- TbTiVN4 (P212121): r²SCAN (remark: 4f levels left out) computed bandgap energy 1.72 eV
- sodium cobalt oxide (Pna21): HSE06 computed bandgap energy 2.96 eV
- Hf2Si3Bi2 (Pmmn), no spin: r2SCAN+rVV10 computed bandgap energy 0.00 eV
- CoFeSe3 (C2/m): r2SCAN+rVV10 computed bandgap energy 0.00 eV
- Li3Mo4O5N3 (Cm): r2SCANh computed bandgap energy 0.00 eV
- Co2Sb2Se5 (Pmc21): r2SCAN+rVV10 computed bandgap energy 0.00 eV
- Mo7C2 (P21): r²SCAN computed bandgap energy 0.00 eV
- Mg3Ti3O8 (C2/c): r2SCAN+U computed bandgap energy 0.92 eV
- Sc2Si (Pmma): r²SCAN computed bandgap energy 0.00 eV
- W4Sb2Se8S3 (R3): HSE06 computed bandgap energy 1.74 eV
- TiCO3 (C2/m): r2SCAN+U+rVV10 computed bandgap energy 2.17 eV
- Zn2C (Pn-3m): r2SCAN+rVV10 computed bandgap energy 0.92 eV
- HoMnFeCP (C2/m): r²SCAN (remark: 4f levels left out) computed bandgap energy 0.00 eV
- o'-phosphoric anhydride: GW (G₀W₀@r2SCAN) computed bandgap energy 9.41 eV; vs experiment: P2O5 (amorphous): optical gap 8.6 eV (UV absorption edge)
- Al2WO6 (P42/mnm): QSGW computed bandgap energy 4.63 eV
- Ti2GeO5 (Imma): r2SCAN+U+rVV10 computed bandgap energy 0.00 eV
- SrCo2GeO6 (P63/m): r²SCAN computed bandgap energy 2.28 eV
- PaNi (I213): r²SCAN computed bandgap energy 0.00 eV
- BaSb2Te4 (Pnma), no spin: HSEsol computed bandgap energy 0.53 eV
- FeMoCl6 (P-62m): r2SCAN+U+rVV10 computed bandgap energy 1.71 eV
- Co5Zn4 (I4/mmm): r²SCAN computed bandgap energy 0.00 eV
- Fe2PdS4 (P-4m2): r2SCAN+rVV10 computed bandgap energy 0.00 eV
- Mg3WO6 (P21/c): r2SCANh computed bandgap energy 4.51 eV
- YMn2Fe3 (P6mm): r²SCAN computed bandgap energy 0.00 eV
- Co2O(SO4) (C2/m): HSE06 computed bandgap energy 3.56 eV
- manganese monoselenide (P63mc): r2SCAN+rVV10 computed bandgap energy 2.33 eV; vs experiment: MnSe (P63mc): band gap 3.5 eV (nanostructure, optical gap)
- CrRu4Ga2Al (I4mm): r²SCAN computed bandgap energy 0.00 eV
- C14H6N6Se (P-1): HSE06 computed bandgap energy 1.13 eV
- CsRa4B3N6 (Im-3m): r²SCAN computed bandgap energy 1.79 eV
- NaTaWO6 (Pnma): r2SCANh computed bandgap energy 4.42 eV
- Mg2Ti3O8 (P63mc): HSE06 computed bandgap energy 4.39 eV
- CaScCF (P63mc): r²SCAN computed bandgap energy 1.83 eV